Calculated properties

When a sheet of MnBr2 is calculated with DFT (LDA) (remark: not the ground state), the average in-plane Young's modulus of the sheet is 33.82 N/m and the largest atomic spin magnetic moment is 4.308 μB.
When orthorhombic Ru2IrAg (No. 25) (-0.5% biaxial strain in the (001) plane) is calculated with PET-OMAD-S (machine-learned potential), the V/N is 14.2 Å^3/atom.
We ran DFT (PBEsol) on orthorhombic HfTiO4 (hafnium titanate) (No. 18) and found that its V/N is 11.2 Å^3/atom.
We ran DFT (PBE) on tetragonal Sc2AlN3 (No. 139) (+2% uniaxial strain along [110]) (remark: without LO-TO splitting) and found that its highest Γ-point phonon frequency is 705 cm⁻¹.
When 2H-tin disulfide (No. 164) (at 3 GPa) is calculated with GW (G₀W₀@PBE), the theoretical bandgap energy is 1.67 eV. In the lab, SnS2 (hexagonal, P-3m1) at ambient pressure shows a band gap of 2.3 eV.
When trigonal WMoS4 (No. 164) (+1.5% biaxial strain in the (0001) plane) is calculated with DFT (LDA), the theoretical lowest direct band-gap energy E_dir is 1.405 eV. In the lab, unstrained Mo0.5W0.5S2 (alloy, 2H, P63/mmc) shows a smallest direct gap of 1.94 eV (80 K, reflectance spectroscopy).
When orthorhombic Ba3Zr2SnO9 (No. 65) is calculated with DFT (PBE), the crystal density is 6.363 g/cm³, the average nearest-neighbor distance is 2.270 Å, the cell length a is 5.942 Å, the b is 17.82 Å, the lattice parameter c is 4.224 Å and the ⟨dNN⟩ (Zr site, 6-fold coordination) is 2.109 Å.
When antiperovskite Mn3GaC (No. 221) (spins ferromagnetic) is calculated with DFT (PBEsol), the V/N is 10.6 Å^3/atom. When Mn3GaC (Pm-3m) is measured, the volume is 11.83 Å³/atom (diffraction).
When tetragonal Mg2SnSiSb4 (No. 82) is calculated with SCAN (remark: doubtful: it includes the strain energy of another functional's geometry), the ΔEf is -0.10 eV/atom.
When Cd2SeTe (Pmn21) (+4.5% shear strain between [001] and [100]) is calculated with PET-OMat-S (machine-learned potential), the strain-induced change in total energy is 2.366 meV atom⁻¹ and the shearing stress is 0.517 GPa.
We ran PBE+U on AgV5O8 (Pmna) and found that its cell length a is 6.231 Å, its b is 6.221 Å and its lattice parameter c is 8.565 Å.
We ran DFT (PBE) on tetragonal Tb4MnSb2 (No. 87) and found that its V/N is 28.2 Å^3/atom.